DFT results

Calculations on NiAl (P6/mmm) with r²SCAN-L yield an average volume per atom of 14 Å³ per atom. In the lab, NiAl (Pm-3m) shows a volume of 11.96 Å³/atom (diffraction).
With PET-OMat-S (machine-learned potential), we obtain for Co4NiPd3Si4 (I-42m) (remark: without LO-TO splitting) an ω_max(Γ) of 439 cm⁻¹.
Calculations on BeTe (P42/mnm) (-2% uniaxial strain along [110]) with r2SCAN yield a mean ε_trans of 0.603 %.
Calculations on La4 Se3 Sn1 (I4/mmm) (ε_[100] = -0.8%, uniaxial) with LDA yield a DOS within ~0.2 eV of E_F of 0.402 states/eV per atom.
Calculations on Sb4 Te3 (R-3m) (at a pressure of 1.5 GPa) with r²SCAN+D4 yield an average volume per atom of 31 Å³ per atom.
Calculations on ScZrRuCo (P4mm) with PBEsol yield a DOS within ~0.4 eV of E_F of 0.491 states/eV per atom.
With PBEsol, we obtain for Ge1 Ti2 (I4/mcm) an average volume per atom of 16 Å³ per atom.
With r2SCAN, we obtain for Ag2 B1 Ga1 S1 Se3 (P1) (+2% biaxial strain in (001), no Poisson relaxation) a static relative permittivity of 11.